First-principles data

At the AM05 level, Rb2NaCaF6 in Fm-3m (at 12 GPa) (remark: without LO-TO splitting) shows a highest-frequency Γ mode without LO–TO splitting of 563 cm⁻¹.

At the GGA-PBEsol level, epsilon-Ag3Sn in Pmmn (biaxially strained by -2% in the (001) plane) (remark: without LO-TO splitting) shows a highest-frequency Γ mode without LO–TO splitting of 174 cm⁻¹.

According to HSE, tetragonal TiCu3In4 in P4/mmm (remark: without LO-TO splitting) has a highest-frequency Γ mode without LO–TO splitting of 234 cm⁻¹.

According to GGA-PBEsol, cubic ordered Ba0.5Sr0.5NbO3 in Fm-3m (remark: without LO-TO splitting) has a highest-frequency Γ mode without LO–TO splitting of 737 cm⁻¹.

According to r²SCAN, tetragonal YAu2Ge2 in I4/mmm (in the YPd2Ge2 lattice) (remark: without LO-TO splitting) has a highest-frequency Γ mode without LO–TO splitting of 341 cm⁻¹.

According to r²SCAN, CaIrSn in P4/nmm (remark: without LO-TO splitting) has a highest-frequency Γ mode without LO–TO splitting of 208 cm⁻¹.

According to r²SCAN, tetragonal MoO2 (remark: without LO-TO splitting) has a highest-frequency Γ mode without LO–TO splitting of 605 cm⁻¹. When MoO2 (monoclinic, P21/c) is measured, the highest zone-centre phonon is 740 cm⁻¹ (film, Raman spectroscopy).

According to GGA-PBEsol, SrZnSi in P63/mmc (remark: without LO-TO splitting) has a highest-frequency Γ mode without LO–TO splitting of 293 cm⁻¹.

According to r²SCAN, cubic Ti6Ga2O in Fm-3m (remark: without LO-TO splitting) has a highest-frequency Γ mode without LO–TO splitting of 497 cm⁻¹.

According to PET-MAD-S 1.6 (machine-learned potential), tetragonal Pb4C3Ge in I-42m (remark: without LO-TO splitting) has a highest-frequency Γ mode without LO–TO splitting of 458 cm⁻¹.

According to SevenNet-l3i5 (machine-learned potential), orthorhombic Y2ZrNiCu2Al3 in Amm2 (remark: without LO-TO splitting) has a highest-frequency Γ mode without LO–TO splitting of 308 cm⁻¹.

According to PBEsol+U, cubic NiF3 in Pm-3m (remark: without LO-TO splitting) has a highest-frequency Γ mode without LO–TO splitting of 564 cm⁻¹.

At the MACE-MPA-0 (machine-learned potential) level, rutile VO2 in P4_2/mnm (under an applied pressure of 4.5 GPa) (remark: without LO-TO splitting) shows a highest-frequency Γ mode without LO–TO splitting of 721 cm⁻¹. In experiments on VO2 (low-temperature phase, P21/c) at ambient pressure, the highest zone-centre phonon is 710 cm⁻¹ (infrared-active, E perpendicular to a_m, infrared spectroscopy).

According to PET-OMat-S (machine-learned potential), Cu2HgSiSTe2Se in Cm (remark: without LO-TO splitting) has a highest-frequency Γ mode without LO–TO splitting of 437 cm⁻¹.

At the GGA-PBEsol level, orthorhombic ordered Ga0.5Al0.5Te in Pnma (remark: without LO-TO splitting) shows a highest-frequency Γ mode without LO–TO splitting of 343 cm⁻¹.

According to HSE, cubic La2InCu in Fm-3m (remark: without LO-TO splitting) has a highest-frequency Γ mode without LO–TO splitting of 118 cm⁻¹.

According to r²SCAN, tetragonal AuCuIn4 in P4/mmm (biaxially strained by +0.5% in the (110) plane) (remark: without LO-TO splitting) has a highest-frequency Γ mode without LO–TO splitting of 163 cm⁻¹.

At the PET-OMat-S (machine-learned potential) level, cubic RhCu2Al in F-43m (remark: without LO-TO splitting) shows a highest-frequency Γ mode without LO–TO splitting of 291 cm⁻¹.

At the GGA-PBEsol level, tetragonal LaPd4In2 in I4/mmm (remark: without LO-TO splitting) shows a highest-frequency Γ mode without LO–TO splitting of 228 cm⁻¹.

At the HSEsol+SOC level, chalcopyrite ZnGeP2 in I-42d (+0.5% biaxial strain in the (110) plane) (remark: without LO-TO splitting) shows a highest-frequency Γ mode without LO–TO splitting of 407 cm⁻¹. As measured, unstrained ZnGeP2 (I-42d) has a highest zone-centre phonon of 399 cm⁻¹ (optical phonon spectroscopy).

According to rev-vdW-DF2, tetragonal AuCuIn2Te4 in I-42m (remark: without LO-TO splitting) has a highest-frequency Γ mode without LO–TO splitting of 167 cm⁻¹.

According to GGA-PBEsol, NaRa2O6Br in Fm-3m (-1% biaxial strain in the (001) plane) (remark: without LO-TO splitting) has a highest-frequency Γ mode without LO–TO splitting of 633 cm⁻¹.

At the LDA level, cubic TiNi2Sn in Fm-3m (remark: without LO-TO splitting) shows a highest-frequency Γ mode without LO–TO splitting of 219 cm⁻¹.

According to MACE-MPA-0 (machine-learned potential), tetragonal VNbCN in P4/nmm (remark: doubtful: it relaxed to a cell whose proportions differ from the given one's by over 8%; without LO-TO splitting) has a highest-frequency Γ mode without LO–TO splitting of 667 cm⁻¹.